Calculated properties

ScIn7 in Fm-3m, No. 225; DFT (r2SCAN); density 7.15 g/cm³; cohesive energy 2.75 eV/atom; states at Fermi level 0.49 per eV per atom
greenalite (Fe3Si2O5(OH)4) in P31m, No. 157; r²SCAN+U (remark: the magnetic order is undecided); net moment 0.67 μB/atom
AgYTe2 in P-3m1, No. 164; hybrid DFT (HSE06); computed least direct gap 1.81 eV
RbMnCrF6 in F-43m, No. 216; r²SCAN+U; largest atomic moment 4.26 μB; magnetisation 0.70 T; lead of parallel spins over the best other order 8.3 meV per magnetic atom
Hf2TiCo4Sn in I4/mmm, No. 139; DFT (r2SCAN); net moment 0.50 μB/atom
CaTa2O6 (calcium metatantalate) in C2/c, No. 15; DFT (r2SCAN); energy of formation -3.08 eV/atom
PbWO4 (lead(II) tungstate) in I41/amd, No. 141, compare: structure; RPBE; volume in RPBE 18.76 Å³ per atom; formation energy in RPBE -1.846 eV per atom; vs measured: PbWO4 (I41/a): volume = 15.04 Å³/atom (290 K, diffraction), formation enthalpy = -1122 kJ/mol (298 K)
Ac2AuTl in Fm-3m, no spin; DFT (r2SCAN); density 10.94 g/cm³; cohesive energy 3.77 eV/atom; states at Fermi level 0.39 per eV per atom
LaRu3B2 in P6/mmm, No. 191, compare: mixture; RPBE; volume in RPBE 13.95 Å³ per atom; formation energy in RPBE -0.395 eV per atom; vs measured: volume = 13.63 Å³/atom (diffraction)
LiVWCl6 in P312, No. 149; r²SCAN+U; largest atomic moment 2.40 μB; magnetisation 0.00 T
Cs7Th6Cl31 in R-3, No. 148; DFT (r2SCAN); volume 30.5 Å³/atom
monoclinic Cu2SiS3; DFT (r2SCAN); energy above competing phases 6 meV/atom